compound & space group & observed & method & remark & result \\
\hline
SrCdAsI & R-3m & - & PET-OMat-S+D3(BJ) (machine-learned potential) & - & elastic constant C44 8.97 GPa; Poisson's ratio (Hill average) 0.266 \\
ZrIrCoAl & F-43m & - & HSE06 & - & elastic constant C44 108.9 GPa; largest spin moment on one atom 1.615 μB; Poisson's ratio (Hill average) 0.287; longitudinal speed of sound in a polycrystal 5.470 km/s; transverse speed of sound in a polycrystal 2.989 km/s; elastic Debye temperature 400.7 K \\
ZnAlPS & R3m & - & PET-MAD-S 1.6 (machine-learned potential) & - & elastic constant C44 37.24 GPa; Poisson's ratio (Hill average) 0.269; longitudinal speed of sound in a polycrystal 6.403 km/s; transverse speed of sound in a polycrystal 3.602 km/s; elastic Debye temperature 439.4 K \\
HfZrTi2S8 & P3m1 & - & MACE-MPA-0+D3(BJ) (machine-learned potential) & - & elastic constant C44 9.10 GPa; Poisson's ratio (Hill average) 0.246 \\
CrSi2 & P4/mmm & CrSi2 (P6222): Poisson's ratio 0.18, Debye temperature 793 K (single crystal, from elastic constants, from the single-crystal elastic constants of Nakamura) & PET-OMat-S (machine-learned potential) & not the ground state & elastic constant C44 101.7 GPa; Poisson's ratio (Hill average) 0.332; longitudinal speed of sound in a polycrystal 6.967 km/s; transverse speed of sound in a polycrystal 3.496 km/s; elastic Debye temperature 488.9 K \\
beryllium cadmium mercury selenide (BeCd$_2$Hg$_2$Se$_5$) & I-4m2 & - & GGA-PBEsol & - & elastic constant C44 24.41 GPa; Poisson's ratio (Hill average) 0.356; longitudinal speed of sound in a polycrystal 3.466 km/s; transverse speed of sound in a polycrystal 1.639 km/s; elastic Debye temperature 185.6 K \\
La-Y-Au-Ag compound La$_5$YAu$_4$Ag$_2$ & I4mm & - & MACE-MPA-0 (machine-learned potential) & - & elastic constant C44 18.28 GPa; Poisson's ratio (Hill average) 0.361; longitudinal speed of sound in a polycrystal 3.010 km/s; transverse speed of sound in a polycrystal 1.405 km/s; elastic Debye temperature 157.3 K \\
Pb$_3$Sn$_3$S$_4$Se$_2$ & P3m1 & - & GGA-PBEsol & - & elastic constant C44 50.64 GPa; Poisson's ratio (Hill average) 0.267; longitudinal speed of sound in a polycrystal 3.837 km/s; transverse speed of sound in a polycrystal 2.163 km/s; elastic Debye temperature 243.4 K \\
ordered Cd$_{0.25}$Hg$_{0.25}$Zn$_{0.5}$S & P-42m & - & PET-OMat-S+D3(BJ) (machine-learned potential) & - & elastic constant C44 32.69 GPa; Poisson's ratio (Hill average) 0.344; longitudinal speed of sound in a polycrystal 4.264 km/s; transverse speed of sound in a polycrystal 2.081 km/s; elastic Debye temperature 247.2 K \\
ordered K$_{0.5}$Na$_{0.5}$AlSi & P4mm & - & SevenNet-0 (machine-learned potential) & - & elastic constant C44 12.53 GPa; Poisson's ratio (Hill average) 0.253; longitudinal speed of sound in a polycrystal 4.446 km/s; transverse speed of sound in a polycrystal 2.558 km/s; elastic Debye temperature 293.1 K \\
ordered Cs$_{0.5}$K$_{1.5}$Se & P-4m2 & - & PET-MAD-S 1.6 (machine-learned potential) & - & elastic constant C44 3.43 GPa; Poisson's ratio (Hill average) 0.342; longitudinal speed of sound in a polycrystal 2.890 km/s; transverse speed of sound in a polycrystal 1.418 km/s; elastic Debye temperature 137.5 K \\
strontium palladium germanide (Sr$_2$Pd$_3$Ge) & R-3m & - & MACE-MPA-0 (machine-learned potential) & - & elastic constant C44 17.69 GPa; Poisson's ratio (Hill average) 0.323; longitudinal speed of sound in a polycrystal 3.751 km/s; transverse speed of sound in a polycrystal 1.919 km/s; elastic Debye temperature 233.5 K \\
CuPt-ordered InAs$_{0.5}$Sb$_{0.5}$ & - & - & r²SCAN & - & elastic constant C44 21.90 GPa; Poisson's ratio (Hill average) 0.283; Vickers hardness (empirical estimate) 3.723 GPa; longitudinal speed of sound in a polycrystal 3.828 km/s; transverse speed of sound in a polycrystal 2.106 km/s; elastic Debye temperature 220.5 K \\
MoNb5N6 & P-62m & - & PET-OMat-S (machine-learned potential) & - & elastic constant C44 192.4 GPa; Poisson's ratio (Hill average) 0.271; longitudinal speed of sound in a polycrystal 8.260 km/s; transverse speed of sound in a polycrystal 4.628 km/s; elastic Debye temperature 694.6 K \\
Pb4SSe2Te & P4/mmm & - & PET-MAD-S 1.6 (machine-learned potential) & - & elastic constant C44 9.47 GPa; Poisson's ratio (Hill average) 0.304; longitudinal speed of sound in a polycrystal 3.047 km/s; transverse speed of sound in a polycrystal 1.617 km/s; elastic Debye temperature 172.4 K \\
CsKNa2Te2 & P4mm & - & PET-OMat-S (machine-learned potential) & - & elastic constant C44 6.20 GPa; Poisson's ratio (Hill average) 0.292; longitudinal speed of sound in a polycrystal 2.717 km/s; transverse speed of sound in a polycrystal 1.472 km/s; elastic Debye temperature 144.1 K \\
KIrS2 & P-3m1 & - & PET-MAD-S 1.6 (machine-learned potential) & - & elastic constant C44 27.44 GPa; Poisson's ratio (Hill average) 0.286; longitudinal speed of sound in a polycrystal 4.359 km/s; transverse speed of sound in a polycrystal 2.388 km/s; elastic Debye temperature 290.6 K \\
Ge$_5$Si$_7$ & P3m1 & - & PET-OMAD-S (machine-learned potential) & - & elastic constant C44 40.99 GPa; Poisson's ratio (Hill average) 0.254; Vickers hardness (empirical estimate) 6.986 GPa; longitudinal speed of sound in a polycrystal 6.168 km/s; transverse speed of sound in a polycrystal 3.543 km/s; elastic Debye temperature 424.6 K \\
Y-Cu-In compound Y$_2$CuIn & Fm-3m & - & r²SCAN & - & elastic constant C44 39.41 GPa; Poisson's ratio (Hill average) 0.291; longitudinal speed of sound in a polycrystal 4.260 km/s; transverse speed of sound in a polycrystal 2.314 km/s; elastic Debye temperature 266.0 K \\
Na2CdGeSe4 & I-4 & - & PET-MAD-S 1.6 (machine-learned potential) & - & elastic constant C44 13.10 GPa; Poisson's ratio (Hill average) 0.366; longitudinal speed of sound in a polycrystal 3.113 km/s; transverse speed of sound in a polycrystal 1.431 km/s; elastic Debye temperature 157.0 K \\
titanium zinc carbide (Ti$_3$ZnC$_2$) & P6$_3$/mmc & - & PET-MAD-S 1.6 (machine-learned potential) & - & elastic constant C44 76.10 GPa; Poisson's ratio (Hill average) 0.254; longitudinal speed of sound in a polycrystal 7.122 km/s; transverse speed of sound in a polycrystal 4.091 km/s; elastic Debye temperature 583.5 K \\
Au-Pd-In compound AuPd$_2$In & I4/mmm & - & PET-OMAD-S (machine-learned potential) & - & elastic constant C44 70.99 GPa; Poisson's ratio (Hill average) 0.370; longitudinal speed of sound in a polycrystal 4.002 km/s; transverse speed of sound in a polycrystal 1.818 km/s; elastic Debye temperature 241.0 K \\
Hf-V-Ga compound HfVGa & P4/nmm & - & PET-OMat-S (machine-learned potential) & - & elastic constant C44 80.97 GPa; Poisson's ratio (Hill average) 0.350 \\
MgZn5Se4Te2 & P3m1 & - & PET-OMat-S (machine-learned potential) & - & elastic constant C44 16.21 GPa; Poisson's ratio (Hill average) 0.311; longitudinal speed of sound in a polycrystal 3.943 km/s; transverse speed of sound in a polycrystal 2.064 km/s; elastic Debye temperature 231.4 K \\